First-principles data

Formula & Space group & Functional & Remark & Elastic constant C33 [GPa] & Elastic constant C44 [GPa] & Elastic constant C66 [GPa] & measured \\
\hline
cubanite (CuFe2S3) & Pnma & BLYP & - & 92.6 & 26.3 & 19.1 & - \\
AlB2-type VB2 & P6/mmm & BLYP & - & 435 & 184 & 259 & - \\
rhenium tetraboride & P63/mmc & revTPSS & - & 1050 & 187 & 226 & - \\
tetragonal calcium wolframate & - & vdW-DF3-opt2 & - & 131 & 32.4 & 38.6 & C33 127 GPa (tetragonal, single crystal, 298 K), C44 34 GPa (single crystal, 293 K), C66 44.9 GPa (single crystal, 293 K) \\
zircon-type holmium vanadate & - & r2SCAN0 & - & 355 & 54.7 & 20.3 & C33 310.5 GPa, C44 48.5 GPa, C66 16.1 GPa \\
antifluorite sodium monosulfide & - & PBE0 & - & 57.2 & 18.6 & 18.6 & C44 21.3 GPa (antifluorite) \\
CeVO4 & I41/amd & r2SCAN+U & - & 290 & 38.2 & 7.5 & - \\
Cr3Si-type V3Ge & - & PBE+D3 & - & 266 & 58.0 & 58.0 & C44 69.78 GPa (single crystal, 300 K, ultrasonic pulse technique) \\
AlSb & F-43m & BEEF-vdW & - & 75.2 & 36.6 & 36.6 & C44 40.76 GPa (zinc blende, 300 K) \\
calcium magnesium disilicate diopside & - & LAK & - & 290 & 86.8 & 79.6 & - \\
RhSb3 & Im-3 & PBE+D3 & - & 189 & 47.4 & 47.4 & - \\
NZP-type RbTi2(PO4)3 & - & B3LYP & - & 238 & 83.8 & 54.5 & - \\
AlB2-type titanium diboride & P6/mmm & revTPSS & - & 473 & 286 & 307 & C33 458.1 GPa (single crystal, 300 K), C44 250 GPa (hexagonal, single crystal, 298 K), C66 302.7 GPa (resonant ultrasound spectroscopy) \\
orthorhombic gadolinium ferrite & - & B3LYP & - & 296 & 88.4 & 112 & - \\
cubic rubidium tetrahydridoborate & F-43m & PBE & - & 26.5 & 5.4 & 5.4 & - \\
NaCaB5O6(OH)6·5H2O & P-1 & revPBE+D3 & - & 63.6 & 18.1 & 12.5 & - \\
zirconium disilicide & Cmcm & HSEsol & perhaps far from converged in the k-mesh & 322 & 123 & 127 & - \\
rock-salt NaF & Fm-3m & B3LYP & - & 101 & 29.2 & 29.2 & C44 28.1 GPa (cubic, single crystal, 298 K) \\
α-BeH2 & Ibam & vdW-DF-cx & - & 90.6 & 31.1 & 24.8 & - \\
CaPtO3 & Cmcm & r2SCANh & - & 352 & 75.0 & 97.4 & - \\
rock salt potassium fluoride & - & PBE & - & 58.9 & 13.6 & 13.6 & C44 12.8 GPa (rock salt, single crystal) \\
SrIn2As2 & P63/mmc & PBE & - & 81.2 & 26.3 & 29.7 & - \\
hcp Gd & P63/mmc & r2SCAN+D4 & - & 79.3 & 23.2 & 25.1 & C33 71.9 GPa (hcp, single crystal, 298 K), C44 20.7 GPa (α, hcp, single crystal, 298 K, adiabatic) \\
hcp rhenium & - & HSEsol & - & 788 & 161 & 220 & C33 683 GPa (single crystal), C44 163 GPa (hcp, single crystal), C66 171.4 GPa (hexagonal, single crystal, 298 K) \\